Simulation summary

formula, symmetry, lab value, functional, volume per atom [Å³/atom]
ordered CoAs0.75P2.25, R3, -, r2SCAN meta-GGA, 14.9
AsOCl3, P21/m, -, r²SCAN+D4, 27.0
cesium iodide, I4/mmm, CsI (Pm-3m): volume 47.62 Å³/atom (diffraction), GGA-PBE, 93.8
Li3TaS4, P-43m, -, GGA-PBE, 28.4
Nb4Fe3, P6/mmm, -, r2SCAN meta-GGA, 15.2
Ni(CN)2, C2/m, -, r2SCAN meta-GGA, 15.2
cubic CsFeO2, -, -, HSE06 hybrid DFT, 19.4
CoAuF6, P-1, -, r²SCAN+U, 13.7
NiMnF6, P-31c, -, r²SCAN+U, 11.0
K2CuF4, I4/mmm, volume 15.64 Å³/atom (diffraction), r²SCAN+rVV10, 15.0
LiCo2Ge, Fm-3m, volume 11.41 Å³/atom (diffraction), r2SCAN meta-GGA, 10.8
RbVF3, Pm-3m, volume 14.63 Å³/atom (diffraction), HSE06 hybrid DFT, 14.8
Pa4VSeS4, R3m, -, r2SCAN meta-GGA, 20.7
Bi4MnS7, C2/m, "volume 24.44 Å³/atom (293 K, diffraction)", GGA-PBE, 25.1
LaGa2H, P3m1, -, r2SCAN meta-GGA, 17.9
Cs2NaLaAs2, P42/nmc, -, r2SCAN meta-GGA, 37.0